Tersoff (force field) predicts that silicon carbide (SiC) (R3m, rhombohedral) (external pressure of 9 GPa) (remark: doubtful: it relaxed to a cell whose proportions differ from the given one's by over 8%) has a volume of 10.3 Å³/atom. Experiment gives SiC (P3m1) at ambient pressure a volume of 10.34 Å³/atom (diffraction). B3LYP predicts that NaSr₂Ta₃O₁₀ (P4/mmm, tetragonal) has a calculated smallest direct gap of 4.252 eV. DFT (PBE) predicts that Zn3SeTe2 (I-4m2) has a mean electron mass of 0.09 m_e. r2SCAN meta-GGA predicts that sphalerite zinc telluride has a mean electron mass of 0.11 m_e. Experiment gives ZnTe (F-43m) an electron mass of 0.13 m_e. DFT (PBEsol) gives CdCo₃O₄ (Pm3̄m, cubic) (remark: not the ground state) a density of states within about 0.2 eV of the Fermi level of 1.590 states/eV per atom, a spin polarisation near the Fermi level of -87.81 % and a largest spin moment on one atom of 2.579 μB. DFT (PBE) gives alpha-Zr (P63/mmc) a density of 6.511 g/cm³, a lattice constant a of 3.223 Å and a lattice constant c of 5.174 Å. In experiments on it, the density is 6490 kg/m³, or 6.49 g/cm³ (343 K) and a = 3.23, c = 5.13 Å (hexagonal). WC gives Hf₃MoNb₂N₆ (P3̄m1, trigonal) a density of states within about 0.4 eV of the Fermi level of 0.385 states/eV per atom. DFT (PBE) gives a sheet of Mo2SeS3 a lowest optical phonon at the zone centre (negative if imaginary) of 135.1 cm⁻¹. GFN1-xTB (tight binding) predicts that Al₈P₇Sb (R3m, rhombohedral) has a volume of 21.8 Å³/atom. r²SCAN+rVV10 predicts that Bi₂SbTe₃ (P3̄m1, trigonal) (remark: doubtful) has a density of states within about 0.2 eV of the Fermi level of 0.601 states/eV per atom. revPBE predicts that B2 YRh (Pm-3m) (-2.25% uniaxial strain along [001]) has a density of states within about 0.2 eV of the Fermi level of 0.526 states/eV per atom, an energy relative to the unstrained cell of 1.784 meV/atom and a uniaxial stress, positive in tension of -1.865 GPa. DFT (PBE) gives pre-perovskite PTO (under biaxial strain of -0.75% in the (110) plane) a lattice constant c of 3.766 Å, a density of 6.645 g/cm³, a mean distance to the nearest neighbour of 1.926 Å, a shortest distance from Ti to its first shell of neighbours of 1.774 Å, a longest distance from Ti to its first shell of neighbours of 1.953 Å and a strain normal to the (110) plane of 0.592 %. Measurements on unstrained PbTiO3 (P4mm) find a density of 7.9 g/cm³ (single crystal). Measurements on unstrained PbTiO3 (I4/m) find a = 12.385, c = 3.82 Å (293 K, diffraction).